DFT results

- Hg2Cd2SeSTe2 in No. 25, -1.5% biaxial strain in the (010) plane: DFT (PBEsol) energy relative to the unstrained cell 3.325 meV/atom, mean in-plane stress, positive in tension -1.110 GPa
- WSiC$_{2}$ in P3m1, biaxial ε$_{∥}$ = -3%, (0001) plane: r2SCAN meta-GGA density of states within about 0.2 eV of the Fermi level 0.410 states/eV per atom
- 39R-carborundum in R3m, uniaxial [0001] strain of +0.75%: DFT (PBEsol) volume 10.4 Å³/atom; vs lab value: unstrained SiC (P3m1): volume 10.34 Å³/atom (diffraction)
- Sr2ZrSnO6 in P4/mbm: r2SCAN meta-GGA density 5.858 g/cm³, mean distance to the nearest neighbour 2.175 Å, lattice constant a 5.747 Å, lattice constant c 8.260 Å
- Mg2TiSiO6 in R3: rigid-ion Morse (force field) shear modulus (Hill average) 79.07 GPa, Young's modulus (Hill average) 206.5 GPa, elastic constant C11 347.4 GPa, elastic constant C12 148.1 GPa, elastic constant C13 80.38 GPa, elastic constant C33 299.0 GPa
- Bi2SeTe2, sheet: HSEsol calculated band gap 1.33 eV
- Ir$_{6}$PbGe in P-6m2: DFT (PBEsol) (remark: doubtful: it includes the strain energy of another functional's geometry) formation energy 0.33 eV/atom
- Ag5CuSn2 in Pmm2: DFT (PBEsol) (remark: doubtful: it includes the strain energy of another functional's geometry) formation energy 0.01 eV/atom
- LiMg in P4/mmm: PET-OMAD-S (machine-learned potential) (remark: doubtful) shear modulus (Hill average) 15.40 GPa, Young's modulus (Hill average) 38.39 GPa, elastic constant C11 33.41 GPa, elastic constant C12 21.12 GPa, elastic constant C13 21.06 GPa, elastic constant C33 33.75 GPa
- Ga$_{2}$Al$_{2}$SnO$_{8}$ in C2/m: DFT (PBE) mean electron effective mass 0.31 m_e
- wurtzite gallium monophosphide, +4.5% (11-20) biaxial strain, out-of-plane dimension fixed: GW (G0W0 from PBE) calculated band gap 1.62 eV; vs lab value: GaP (P63mc): band gap 2.19 eV (nanostructure, film, 10 K, photoluminescence excitation)
- Pb$_{3}$Ti$_{2}$SnO$_{9}$ in P4mm, biaxial ε$_{∥}$ = -1.6%, (001) plane: r2SCAN meta-GGA lattice constant a 3.898 Å, lattice constant c 13.15 Å, density 8.143 g/cm³, mean distance to the nearest neighbour 2.036 Å, shortest distance from Ti to its first shell of neighbours 1.770 Å, longest distance from Ti to its first shell of neighbours 2.475 Å
- Al4PAs2Sb in Pm: WC (remark: doubtful: it includes the strain energy of another functional's geometry) formation energy -0.38 eV/atom
- ordered In$_{0.5}$Ga$_{0.5}$S in P-3m1, constrained to the InGaSe$_{2}$ lattice: PBE+D3(BJ) hole mass (harmonic mean over directions) 0.536 m_e
- InGa3Al2N6 in Cm, +2% uniaxial strain along [010]: r2SCAN meta-GGA longest distance from In to its first shell of neighbours 2.134 Å, mean transverse strain -0.501 %
- LiMgSn in P6$_{3}$/mmc: DFT (PBE) lowest optical phonon at the zone centre (negative if imaginary) -41.12 cm⁻¹
- orthorhombic CaCl2 in Pnnm: PBEsol+D3(BJ) volume 26.0 Å³/atom; vs lab value: volume 28.09 Å³/atom (diffraction)
- MgFeO$_{3}$ in R-3: LDA+U density of states within about 0.2 eV of the Fermi level 0.314 states/eV per atom, spin polarisation near the Fermi level 100 %, largest spin moment on one atom 3.594 μB
- RuNiAl$_{2}$ in P4/mmm, uniaxial [001] strain of -0.8%: PW91 volume 12.9 Å³/atom
- ordered Ga$_{0.5}$In$_{0.5}$N in R-3m: PET-OMat-S (machine-learned potential) formation energy 0.16 eV/atom
- IrCo2 in P-3m1, +2.4% uniaxial strain along [0001]: DFT (PBEsol) (remark: not the ground state) net magnetic moment 1.15 μB/atom
- MgSnO2 in P4mm, on the lattice of CdSnO2: PBE+D3(BJ)+U calculated smallest direct gap 1.792 eV
- Ba$_{2}$Fe$_{2}$OS$_{2}$F$_{2}$ in I4/mmm: RPBE (remark: doubtful: it includes the strain energy of another functional's geometry) formation energy -2.15 eV/atom
- LaPt$_{4}$In in F-43m, biaxial ε$_{∥}$ = +0.5%, (001) plane: DFT (PBEsol) volume 18.6 Å³/atom
- TaNb3O8 in Cmmm: DFT (PBE) volume 12.0 Å³/atom
- TiGaCl$_{6}$ in R3: rVV10 elastic constant C44 5.88 GPa, largest spin moment on one atom 0.629 μB, Poisson's ratio (Hill average) 0.282
- ordered Na$_{0.5}$Li$_{0.5}$S in P6$_{3}$/mmc: DFT (PBE) mean electron effective mass 0.39 m_e
- ordered AlP$_{0.5}$Sb$_{0.5}$ in R3m, biaxial ε$_{∥}$ = +0.5%, (0001) plane: DFT (PBE) volume 25.4 Å³/atom
- KScCo$_{2}$O$_{6}$ in P4/mmm: DFT (PBEsol) net magnetic moment 0.25 μB/atom
- ordered Ge$_{1.5}$Sn$_{1.5}$N$_{4}$ in P-6: DFT-LDA (remark: doubtful: it includes the strain energy of another functional's geometry) formation energy -0.18 eV/atom
- yttrium orthoniobate in P-4m2: r2SCAN meta-GGA calculated smallest direct gap 2.501 eV; vs lab value: YNbO4 (monoclinic fergusonite, C2/c): band gap 4.56 eV (powder, 300 K, diffuse reflectance)
- Co4InGa in P-6m2: DFT-LDA (remark: doubtful) net magnetic moment 0.63 μB/atom